Calculated properties

## Pt2AgZn (space group Pmmm, No. 47)
optB88-vdW results
mean atomic volume: 16 Å³ per atom

## vacancy-ordered double perovskite cesium platinum iodide
PBEsol results
mean atomic volume: 40 Å³ per atom
expt.: volume 40.73 Å³/atom (diffraction)

## IrPd2NiGe2 (space group P-4m2, No. 115)
r2SCAN results
mean atomic volume: 15 Å³ per atom

## ordered Cs0.75Rb1.25O (space group R3m, No. 160)
SevenNet-0 (machine-learned potential) results
remark: doubtful: it relaxed to a cell whose proportions differ from the given one's by over 8%
mean atomic volume: 39 Å³ per atom

## FeCo2NiSi8 (space group P4/mmm, No. 123), at 4 GPa
PBEsol results
mean atomic volume: 12 Å³ per atom

## ZrSe2 (space group I41/amd)
r2SCAN+D3(BJ) results
mean atomic volume: 26 Å³ per atom

## Bi2ScAlO6 (space group P4/mmm, No. 123)
PBEsol results
mean atomic volume: 12 Å³ per atom

## CaCuCrF6 (space group P-31c)
PBE+U results
mean atomic volume: 14 Å³ per atom